First-principles data

crystal  symmetry  theory  result  measured
erniggliite (Tl$_{2}$SnAs$_{2}$S$_{6}$)  -  rev-vdW-DF2  calculated band gap 0.9 eV  band gap = 1.68 eV (powder, diffuse reflectance)
TlCa<sub>3</sub>N  Pm-3m, no. 221  r2SCAN  phonon-limited resistivity at 300 K along the best direction in r2SCAN 33.14 μΩ cm; ratio of the highest to the lowest resistivity by direction in r2SCAN 1; phonon-limited resistivity at 77 K by Ziman's formula 6.55 μΩ cm; rise of the phonon-limited resistivity with temperature at 300 K in r2SCAN 0.354 % per K; Drude lifetime of the electrons at 300 K in r2SCAN 10.3 fs; plasma energy in r2SCAN 3.78 eV  -
palladium dioxide (PdO$_{2}$)  Pnnm, no. 58  r²SCAN+rVV10  magnetic moment 0.0 μB/atom  -
potassium sodium selenide KNaSe  Pnma, no. 62  r²SCAN+rVV10  lowest optical vibration 62 cm⁻¹; highest vibration at Γ, with the longitudinal shift 218 cm⁻¹; frequency of K in step with its own copies 116 cm⁻¹  -